Calculated properties

With DFT (PBE), we obtain for Zr2SiGe (Pmmm) a heat of formation of -0.59 eV atom⁻¹. With DFT (PBE), we obtain for rocksalt germanium monoselenide a V/N of 22.9 Å³ per atom. As measured, GeSe (Pnma) has a volume of 22.57 Å³/atom (diffraction). With SevenNet-l3i5 (machine-learned potential), we obtain for Co6Ir (#63) a V/N of 12.1 Å³ per atom. With DFT (PBEsol), we obtain for ordered Ge0.25Si0.75O2 (#25) a D_calc of 4.779 g/cm^3, an average nearest-neighbour interatomic distance of 1.779 Å, an a of 6.017 Å, a b-axis length of 6.020 Å and a unit-cell parameter c of 5.466 Å. With DFT (PBE), we obtain for Li2O6WZr (#146) a calculated direct gap Eg,dir of 3.229 eV. With DFT-LDA, we obtain for ordered Na0.5Li0.5Se (#187) a total energy with respect to the P63/mmc-ordered phase of -0.435 meV atom⁻¹. With PET-OMat-S (machine-learned potential), we obtain for Zn2SnGeO6 (R3) (-2.4% biaxial strain in the (0001) plane) a V/N of 10.8 Å³ per atom. With DFT (PBE), we obtain for ordered Hf0.5Ti0.5N (#59) ((001) in-plane biaxial strain of -2%) a lowest q = 0 optical phonon frequency ν_opt (minus sign if imaginary) of 124.6 cm⁻¹. With optB88-vdW, we obtain for ordered GaTe0.25Se0.25S0.5 (#156) (remark: doubtful: the gap is so narrow that the bands may be crossed or inverted) a calculated direct gap Eg,dir of 0.142 eV. Calculations on O6SnSr2Ti (#225) with PET-OMat-S (machine-learned potential) yield a V/N of 13.1 Å³ per atom. Calculations on AgMg2GaSe4 (Pmn21) (+3.6% biaxial strain in the (010) plane) with r2SCAN meta-GGA yield a hole effective mass mh* harmonically averaged over directions of 0.555 mₑ, a strain energy Es of 15.93 meV atom⁻¹ and an average of the two in-plane principal stresses (tension taken as positive) of 2.778 GPa. With SevenNet-0 (machine-learned potential), we obtain for CGeOSn (#160) a V/N of 15.5 Å³ per atom. Calculations on BiCuTe2 (#160) with DFT-LDA yield a V/N of 31.2 Å³ per atom. Calculations on marcasite FeTe2 (Pnnm) (+1% uniaxial strain along [010]) with DFT (PBE) yield an a of 5.249 Å, a b-axis length of 6.320 Å, a unit-cell parameter c of 3.890 Å, a D_calc of 8.005 g/cm^3, an average nearest-neighbour interatomic distance of 2.570 Å and a smallest first-neighbour distance of tellurium of 2.570 Å. Experiment gives FeTe2 (Pnnm) a = 5.29, b = 6.27, c = 3.86 Å (on the paper's own axes). Experiment gives unstrained FeTe2 (marcasite, Pnnm) a density of 8.07 g/cm³ (from X-ray cell). Calculations on cubic perovskite europium titanium oxide ((110) in-plane biaxial strain of +1.2%) with DFT (PBEsol) (remark: doubtful) yield a DOS within ~0.2 eV of EF of 0.762 states/eV per atom and a spin polarization P close to the Fermi level of 74.00 %. With revPBE, we obtain for Pb2HfTiO6 (R3m) (remark: doubtful: it includes the strain energy of another functional's geometry) an energy relative to the P4/mmm phase of -20.04 meV atom⁻¹. With DFT (PBE), we obtain for ZnWO4 (P2/c) (+2% uniaxial strain along [010], other dimensions held) a strain energy Es of 1.981 meV atom⁻¹ and a σ_uniaxial (tensile > 0) of 3.021 GPa. Calculations on ordered Sn0.5Si0.5C (#156) with DFT (PBE) (remark: without LO-TO splitting) yield a maximum zone-center phonon frequency (no LO-TO splitting) of 822 cm⁻¹. Calculations on LiNRu (#186) with DFT (PBEsol) (remark: doubtful) yield a relative permittivity εr (electronic contribution, averaged over directions) of 21.02 and a polarization-averaged long-wavelength refractive index of 4.585. With MACE-MPA-0+D3(BJ) (machine-learned potential), we obtain for ordered CuIn0.5Al0.5O2 (#164) (+1.2% strain applied along the [1-100] axis) a lowest q = 0 optical phonon frequency ν_opt (minus sign if imaginary) of 44.01 cm⁻¹. Calculations on monoclinic potassium hexachlorostannate(IV) ((010) plane strained biaxially by +2.4%, remaining dimensions unchanged) with TASK yield an electron effective mass of 1.29 mₑ. With r2SCAN meta-GGA, we obtain for Al7Cu4Ni (#47) (remark: doubtful: it includes the strain energy of another functional's geometry) a heat of formation of -0.16 eV atom⁻¹. Calculations on Ag2IPPb (#156) with rev-vdW-DF2 yield a V/N of 26.6 Å³ per atom. Calculations on HfMoPt8 (P-1) (-2.4% uniaxial strain along [001]) with DFT (PBEsol) yield an a of 4.872 Å, a b-axis length of 4.860 Å, a unit-cell parameter c of 7.186 Å, a D_calc of 20.02 g/cm^3, an average nearest-neighbour interatomic distance of 2.712 Å and a smallest first-neighbour distance of molybdenum of 2.707 Å.